Computed values

Within PBE, Hf3GeO8 [Cm, no. 8] is found to have a volume of 13.8 Å³ per atom.

Rb4Pd3Ni3S8 [C2] (+2% biaxial strain in the (001) plane) was studied in r²SCAN, where its volume equals 24.3 Å³ per atom.

aluminum telluride [Cc, no. 9] was studied in vdW-DF-cx (remark: doubtful: it includes the strain energy of another functional's geometry), where its formation energy equals -0.41 eV per atom. In the lab, Al2Te3 (phase not stated) shows a formation enthalpy of -76.2 kcal/mol (298 K, calorimetry).

Ba2GeMoO6 [P4/mmm, no. 123] was studied in PBEsol, where its density of states within about 0.2 eV of the Fermi level equals 0.395 states/eV per atom and its largest spin moment on one atom equals 0.000 μB.

Within HSE06@PBE, ordered Cd0.25Zn0.75Se [P3m1, no. 156] is found to have a calculated smallest direct gap of 1.657 eV. As measured, Cd0.25Zn0.75Se (alloy, F-43m) has a band gap of 2.46 eV (film, 15 K, photoluminescence).

Within SevenNet-l3i5 (machine-learned potential), In2GaAs2Sb [P3m1] is found to have a formation energy of -0.18 eV per atom.

Within PBE, Na5AgF6 (sodium silver fluoride) [P2/m, no. 10] is found to have a calculated smallest direct gap of 2.565 eV.

Within r²SCAN, purple plague (AuAl2) is found to have a volume of 18.1 Å³ per atom. Experimentally, it has a volume of 18.00 Å³/atom (diffraction).

In2GaAlP4 [R3m] (at 3 GPa) was studied in PBEsol, where its volume equals 21.9 Å³ per atom.

intermetallic InPb [R-3m, no. 166] was studied in PBE, where its bulk modulus equals 38 GPa.

Within PBE, Nb3Si [Pm-3m] (remark: doubtful) is found to have a density of states within about 0.2 eV of the Fermi level of 0.957 states/eV per atom.

Ga3PAs2 [P3m1] was studied in GW (G0W0 from PBE), where its calculated smallest direct gap equals 0.954 eV.

Within PET-OMat-S (machine-learned potential), Cs4HfTiCl12 [R-3m] (remark: without LO-TO splitting) is found to have a highest zone-center phonon of 338 cm⁻¹.

LuNbSe4 (lutetium niobium selenide) [P-6m2, no. 187] ((0001) biaxial strain, ε = +0.5%) was studied in PBE, where its density of states within about 0.2 eV of the Fermi level equals 1.085 states/eV per atom.

tungsten digermanide [I4/mmm, no. 139] (+1.5% strain along the [001] axis, no transverse cell relaxation) was studied in PW91, where its density of states within about 0.2 eV of the Fermi level equals 0.306 states/eV per atom and its mean Fermi velocity equals 4.746 10⁵ m/s.

ordered Si0.5Ge2.5Sb4 [Pm, no. 6] was studied in PBE, where its density of states within about 0.4 eV of the Fermi level equals 0.365 states/eV per atom.